Q: What does SevenNet-0 (machine-learned potential) give for Cs2AuI (R-3m)?
A: The volume per atom is 55.7 Å3/atom.

Q: What does DFT (PBEsol) give for ScPb (Cmcm)?
A: The volume per atom is 24.5 Å3/atom.

Q: What does DFT (PBEsol) give for Sr2ScSbO6 (I4/m)?
A: The volume per atom is 12.9 Å3/atom.

Q: What does PET-OMat-S (machine-learned potential) give for RbZnAs (P-6m2)?
A: The volume per atom is 29.6 Å3/atom.

Task: estimate the DFT (PBEsol) result for Cu5S4Te (R3m).
Answer: volume per atom 18.1 Å3/atom

Q: What does DFT (r2SCAN) give for SnSi3O8 (P-4)?
A: The volume per atom is 16.1 Å3/atom.

Task: estimate the rVV10 result for ZnCdAl2I8 (P1).
Answer: volume per atom 38.3 Å3/atom

Q: What does hybrid DFT (HSE06) give for Cs2NbOCl5 (I4mm)?
A: The volume per atom is 31.8 Å3/atom.

Task: estimate the SevenNet-l3i5 (machine-learned potential) result for In2Ga2PSb3 (Cm) (at a pressure of 3 GPa).
Answer: volume per atom 28.5 Å3/atom

Measurements on unstrained Si (Ia-3) find a volume of 18.26 Å³/atom (diffraction).
Q: What does vdW-DF2 give for Si (Ia-3) (-0.5% biaxial strain in the (111) plane)?
A: The volume per atom is 20.1 Å3/atom.

Task: estimate the r2SCAN+SOC result for TiWAl (Fmm2).
Answer: volume per atom 15.9 Å3/atom

Q: What does PET-OMAD-S (machine-learned potential) give for BaZnCu2 (C2/m)?
A: The volume per atom is 21.6 Å3/atom.